Computed values

With r2SCAN meta-GGA, we obtain for SrY₂S₄ (strontium yttrium sulfide) [Pnma] a computed band-gap energy of 2.23 eV. Experiment gives it a band gap of 3.1 eV (orthorhombic).

With r²SCAN+U, we obtain for NiGaO3 [P-1] a density ρ of 6.21 g/cc and a formation energy ΔEcp relative to the most competing phases of 113 meV per atom.

With HSE06 hybrid DFT, we obtain for Lu₁₆Zr₁₅SiO₅₆ [Cm] a computed band-gap energy of 5.83 eV.

With r2SCAN meta-GGA, we obtain for CaMn2F6 [P42/mnm] a max. atomic moment of 4.23 μB, a magnetisation μ0M of 0.00 T and an energetic preference for ferromagnetism over the lowest-lying alternative ordering of -20 meV per magnetic atom.

With r2SCAN meta-GGA, we obtain for a (100)-oriented surface of MgZnSi₂P₄ [I-4] (remark: on (100), next to Mg) a r2SCAN activation energy for dissociation of adsorbed H₂ of 0.64 eV and a DFT-r2SCAN transition-state energy for bond cleavage in H₂ of 0.52 eV.

With r²SCAN+rVV10, we obtain for ordered PbSe₀.₅S₀.₅ [R-3m] a shear modulus of 32 GPa and an elastic modulus (E) of 80 GPa.

With r²SCAN+D4, we obtain for 2H-molybdenum disulfide [P6₃/mmc] an interlayer sliding barrier of 2.20 meV/Å².

Calculations on TbFeO3 [Pnma] with r²SCAN+U yield a cell volume per atom of 11.3 A^3/atom. As measured, TbFeO3 (Pnma) has a volume of 11.39 Å³/atom (diffraction).

With r2SCAN meta-GGA, we obtain for the (10-10) surface of Cu2Si [P-62m] an E_vac − EF of 4.77 eV.

With r2SCAN meta-GGA, we obtain for Sc₂Ni₂₁B₆ (scandium nickel boride) [Fm-3m] a cell volume per atom of 9.9 A^3/atom. Experiment gives it a volume of 10.25 Å³/atom (293 K, diffraction).

With r2SCAN meta-GGA, we obtain for Ni₃Ge (nickel germanide) [P6₃/mmc] a bulk modulus of 215 GPa.

Calculations on AgCuS [Cmcm] with r2SCAN meta-GGA yield a computed smallest direct band-gap energy Eg,dir of 0.44 eV. In experiments on AgCuS (room-temperature orthorhombic (beta), Cmc21), the band gap is 0.9 eV (optical diffuse reflectance).

With r2SCAN meta-GGA, we obtain for intermetallic Fe₄Co₅ [I4/mmm] a bulk modulus of 197 GPa.

With HSE06 hybrid DFT, we obtain for Ba3Sn2P4 [P21/c] a computed band-gap energy of 1.34 eV.

With r2SCAN meta-GGA, we obtain for the (010) surface of Sc2ZrN3 [Immm] a surface formation energy of 1.48 J m-2.

Calculations on IrVO₅ (iridium vanadium oxide) [C2/c] with r²SCAN+U yield a max. atomic moment of 0.29 μB, a magnetisation μ0M of 0.00 T, a magnitude of the spin polarization at the Fermi level of 0.00 % and an energetic preference for ferromagnetism over the lowest-lying alternative ordering of -4 meV per magnetic atom.

With r2SCAN meta-GGA, we obtain for ordered CdSe₀.₅S₀.₅ [I-42d] an Eb (hydrogenic donor) of 19.3 meV, an effective donor Bohr radius aD of 38.7 Å and a static dielectric constant for point-charge screening of 9.6.

Calculations on ScVSi (scandium vanadium silicide) [P4/nmm] with r2SCAN meta-GGA yield a cell volume per atom of 16.6 A^3/atom.

With HSE06 hybrid DFT, we obtain for bixbyite In2O3 [Ia-3] a computed band-gap energy of 2.65 eV. Measurements on it find a band gap of 2.8 eV (cubic, direct).

Calculations on In₁₇NbSe₂₇ (indium niobium selenide) [P1] with r2SCAN meta-GGA yield a density ρ of 5.67 g/cc, a formation energy ΔEcp relative to the most competing phases of 44 meV per atom, a cohesive energy (E_coh) of 3.23 eV atom⁻¹ and a N(EF) of 0.08 per eV per atom.

Calculations on Ca₂Pt₈P (calcium platinum phosphide) [P-6m2] with r2SCAN meta-GGA yield a total magnetic moment per atom of 0.00 μB per atom.

With r²SCAN+rVV10, against HSE06's band edges, we obtain for a B_C center in C₆H₁₂O [Pc] a deepest defect level measured from the nearest band edge of 3.52 eV, a donor ionization energy of 3.63 eV, an acceptor ionization energy of 3.52 eV, a classical barrier for nonradiative carrier capture of 0.90 eV and an E_peak of the acceptor emission of 2.32 eV.

Calculations on AgZn₂InS₄ (silver zinc indium sulfide) [I-4] with r2SCAN meta-GGA yield an ε∞ (r2SCAN) of 5.97.

With r2SCAN meta-GGA, we obtain for Sr₂Ag(AsO₄)₂ [C2/m] a cell volume per atom of 16.0 A^3/atom.